Computed values

r²SCANh run on Zn8Fe4SbO32P7 (P1) finished: computed band gap = 1.90 eV
HSE06 run on LaSi2P6 (Cmc21) finished: computed band gap = 1.42 eV
HSE06 run on KSnC2O4F (P21/c) finished: computed band gap = 3.69 eV
r2SCAN run on ZnBaS2 (Pnma) finished: computed band gap = 2.30 eV
HSE06 run on Sr2Bi2S5 (P-3m1) finished: computed band gap = 1.78 eV
PBEsol run on Sc8Te (I4/mmm) finished: computed band gap = 0.00 eV
HSE06 run on CdAg2SiO4 (I-4) finished: computed band gap = 1.24 eV
HSEsol run on zirconium(IV) molybdate (C2/c) finished: computed band gap = 4.46 eV
r²SCAN+U run on Cu2SrO3 (Cmmm) finished: computed band gap = 1.53 eV
HSE06 run on hatchite (PbAgTlAs2S5) finished: computed band gap = 2.21 eV
HSE06 run on GeSi2H (P-3m1) finished: computed band gap = 1.25 eV
r2SCAN run on GdSbO4 (C2/c) finished: computed band gap = 2.94 eV
HSE06 run on In2Ba3O6 (I4/mmm) finished: computed band gap = 2.12 eV [experiment: band gap 2.8 eV (tetragonal, powder)]
HSE06 run on PbSb4Te7 (P-3m1) finished: computed band gap = 0.35 eV
HSE06 run on Bi7O6F9 (Aem2) finished: computed band gap = 4.19 eV
HSE06 run on Ta2Zn2O7 (C2/m) finished: computed band gap = 5.20 eV
DD-r²SCANH with spin-orbit coupling run on Cu8GeS6 (Pmn21) finished: computed band gap = 1.62 eV
evGW0 run on Ag24S8ClF7 (R3) finished: computed band gap = 1.87 eV
r2SCAN run on Ba2CaSeO6 (Fm-3m) finished: computed band gap = 3.07 eV
r²SCAN+rVV10 run on LiGe2Te3 (Pnma) finished: computed band gap = 0.00 eV
r²SCAN+rVV10 run on Sc4S3 (Cmmm) finished: computed band gap = 0.00 eV
HSE06 run on Tl5LiO8 (F-43m) finished: computed band gap = 0.42 eV
an optimally tuned hybrid with spin-orbit coupling run on BaMgBiF (P4/nmm) finished: computed band gap = 1.17 eV [experiment: band gap 0.9 eV (LaOAgS-type (1111) tetragonal, powder, diffuse reflectance)]
DD-RSH-CAM with spin-orbit coupling run on Al4GeO8 (C2/m) finished: computed band gap = 8.19 eV